{"formula": "cubic barium fluoride", "case": "under 10 GPa", "xc": "GW (G0W0@PBE)", "computed lowest direct bandgap [eV]": 10.31, "experiment": "BaF2 (fluorite, Fm-3m) at ambient pressure: smallest direct gap = 11.0 eV (single crystal, Γ15-Γ1 interband transition, above exciton peak, reflection spectra)"}
{"formula": "hcp titanium", "xc": "DFT (r2SCAN)", "cell volume per atom [Å3/atom]": 17.4, "experiment": "volume = 17.64 Å³/atom (diffraction)"}
{"formula": "Ti2AlC MAX phase", "sg": "P63/mmc", "case": "+2% biaxial strain in the (0001) plane, other dimensions held", "xc": "DFT-PBEsol", "⟨d_NN⟩ [Å]": 2.310, "shortest Ti–X distance (X in the first shell) [Å]": 2.113, "longest center-to-vertex distance in the Ti coordination polyhedron [Å]": 2.113}
{"formula": "ZnCdTe₂", "sg": "#115", "xc": "DFT (LDA)", "computed band gap [eV]": 0.84}
{"formula": "Al₃NP₂", "sg": "#156", "xc": "SevenNet-0 (machine-learned potential)", "elastic stiffness constant C44 [GPa]": 38.08, "Poisson's ratio ν_H in the Hill approximation": 0.342, "Vickers hardness H_V from an empirical formula [GPa]": 5.587, "longitudinal wave velocity of the polycrystalline aggregate [km/s]": 7.776, "transverse acoustic velocity v_T in polycrystalline form [km/s]": 3.809, "Θ_D (elastic) [K]": 495.1}
{"formula": "TiTaC", "sg": "#160", "xc": "r²SCAN+SOC", "density of electronic states g(E) within roughly 0.2 eV on either side of the Fermi level [states/eV per atom]": 0.655, "average Fermi velocity [10⁵ m/s]": 3.698}
{"formula": "NiAs-type IrSn", "sg": "P63/mmc", "case": "+0.8% biaxial strain in the (0001) plane", "xc": "DFT (r2SCAN)", "density of electronic states g(E) within roughly 0.2 eV on either side of the Fermi level [states/eV per atom]": 0.382, "average Fermi velocity [10⁵ m/s]": 8.213, "ħω_p (directional average) [eV]": 6.397, "ω_p (basal plane) [eV]": 6.910, "ω_p ∥ c [eV]": 5.221, "ρ_0λ averaged over transport directions [10⁻¹⁶ Ω m²]": 11.10}
{"formula": "gallium phosphide", "xc": "PBEsol+D3(BJ)", "electron band mass [mₑ]": 0.31, "experiment": "electron mass = 0.25 m_e (n-type, cyclotron mass, B along [100], pulsed-field cyclotron resonance)"}
{"formula": "Sr₃CaF₈", "sg": "#221", "xc": "DFT-PBEsol", "density [g/cm3]": 4.112, "⟨d_NN⟩ [Å]": 2.421, "unit-cell parameter a [Å]": 5.685, "average bond length from Ca to its 8 closest atoms [Å]": 2.401, "average bond length from Sr to its 8 closest atoms [Å]": 2.482}
{"formula": "Al₂BP₃", "sg": "#156", "xc": "hybrid DFT (HSE06)", "computed band gap [eV]": 1.66}
{"formula": "InBP2", "sg": "P-4m2", "xc": "DFT (r2SCAN)", "remark": "doubtful: it includes the strain energy of another functional's geometry", "mixing energy relative to InP and BP in the F4̄3m structure [meV atom⁻¹]": 406.8}
{"formula": "rock-salt rubidium iodide", "xc": "DFT-PBEsol", "m_h* (harmonic average over directions) [mₑ]": 1.056, "VRH shear modulus G [GPa]": 5.27, "E_VRH [GPa]": 13.64, "elastic stiffness constant C11 [GPa]": 27.42, "elastic stiffness constant C12 [GPa]": 2.91, "elastic stiffness constant C44 [GPa]": 2.75, "experiment": "shear modulus = 4.9 GPa (polycrystal, 298 K), Young's modulus = 13.04 GPa (NaCl structure, polycrystal, 298 K, Voigt-Reuss-Hill average of single-crystal constants, from single-crystal elastic constants), C11 = 25.56 GPa (cubic, single crystal, 300 K), C12 = 3.6 GPa, C44 = 2.79 GPa (cubic, single crystal, 260 K)"}
{"formula": "Cu3Au-type HfIr₃", "xc": "DFT-PBE", "density of electronic states g(E) within roughly 0.2 eV on either side of the Fermi level [states/eV per atom]": 0.721, "average Fermi velocity [10⁵ m/s]": 4.802}
{"formula": "BeZnSeTe", "sg": "#156", "case": "ε_biax = -0.75% in the (0001) plane", "xc": "DFT (LDA)", "cell volume per atom [Å3/atom]": 21.1}
{"formula": "KSnP", "sg": "#186", "xc": "DFT-PBEsol", "ΔE_f [eV atom⁻¹]": -0.37}
{"formula": "Ni3Si", "sg": "Pm-3m", "case": "at 3 GPa", "xc": "AM05", "average Fermi velocity [10⁵ m/s]": 1.676}
{"formula": "HfVMoC₂", "sg": "#160", "xc": "DFT-PBEsol", "density of electronic states g(E) within roughly 0.2 eV on either side of the Fermi level [states/eV per atom]": 0.313, "VRH shear modulus G [GPa]": 141.3, "E_VRH [GPa]": 354.2, "elastic stiffness constant C11 [GPa]": 448.6, "elastic stiffness constant C12 [GPa]": 111.3, "elastic stiffness constant C13 [GPa]": 145.8}
{"formula": "BeCdSSe", "sg": "#156", "case": "ε_biax = -2.4% in the (0001) plane", "xc": "DFT-PBE", "computed lowest direct bandgap [eV]": 0.783}
{"formula": "V₃Sb", "sg": "#223", "case": "same cell size and shape as Nb₃Sb", "xc": "DFT-PBEsol", "remark": "doubtful", "density of electronic states g(E) within roughly 0.2 eV on either side of the Fermi level [states/eV per atom]": 0.828}
{"formula": "cubic perovskite rubidium magnesium fluoride", "sg": "#221", "xc": "r²SCAN+D3(BJ)", "ΔE_f [eV atom⁻¹]": -3.58}
{"formula": "2H-ScCuO2", "sg": "P63/mmc", "xc": "hybrid DFT (HSE06)", "computed lowest direct bandgap [eV]": 3.763, "experiment": "ScCuO2 (3-layer polytype, R-3m): optical gap = 3.88 eV (powder, UV-vis absorption spectra)"}
{"formula": "ZrSc₃Ru₄", "sg": "#229", "xc": "PET-OMAD-S (machine-learned potential)", "VRH shear modulus G [GPa]": 59.21, "E_VRH [GPa]": 157.1, "largest normal-mode wavenumber at the simulation cell's Brillouin-zone center [1/cm]": 268.4, "mixing energy relative to ZrRu and ScRu in the Pm3̄m structure [meV atom⁻¹]": -38.90, "Poisson's ratio ν_H in the Hill approximation": 0.326, "longitudinal wave velocity of the polycrystalline aggregate [km/s]": 5.306}
{"formula": "B2 ScCu", "sg": "#221", "xc": "MACE-MPA-0 (machine-learned potential)", "longitudinal wave velocity of the polycrystalline aggregate [km/s]": 5.111, "transverse acoustic velocity v_T in polycrystalline form [km/s]": 2.852, "Θ_D (elastic) [K]": 365.2}
{"formula": "MgZnSe2", "sg": "R-3m", "case": "-2.4% uniaxial strain along [0001]", "xc": "DFT-PBEsol", "computed lowest direct bandgap [eV]": 0.537}
{"formula": "Ta₂RuCu", "sg": "#139", "xc": "DFT (r2SCAN)", "ΔE_f [eV atom⁻¹]": -0.09}
{"formula": "zirconium trialuminide", "sg": "#221", "case": "same cell size and shape as ZrIr₃", "xc": "DFT-PBEsol", "density of electronic states g(E) within roughly 0.2 eV on either side of the Fermi level [states/eV per atom]": 0.406, "average Fermi velocity [10⁵ m/s]": 7.825}
{"formula": "cadmium telluride", "case": "under 6 GPa", "xc": "PBE0", "computed lowest direct bandgap [eV]": 2.597, "experiment": "CdTe (zinc blende, F-43m) at ambient pressure: band gap = 1.5 eV"}
{"formula": "HfV₂NbN₄", "sg": "#187", "xc": "DFT (r2SCAN)", "lowest zone-center optical phonon frequency (negative if imaginary) [1/cm]": 89.36}
{"formula": "La₄PTe₃", "sg": "#221", "xc": "DFT (LDA)", "ΔE_f [eV atom⁻¹]": -1.56}
{"formula": "RuCu₂Al", "sg": "#164", "xc": "DFT-PBEsol", "B_0 [GPa]": 181}
{"formula": "YGa₂", "sg": "#191", "xc": "rSCAN", "density of electronic states g(E) within roughly 0.2 eV on either side of the Fermi level [states/eV per atom]": 0.360, "average Fermi velocity [10⁵ m/s]": 6.851}
{"formula": "defect chalcopyrite mercury gallium telluride", "sg": "#82", "xc": "DFT-PBE", "computed lowest direct bandgap [eV]": 0.654}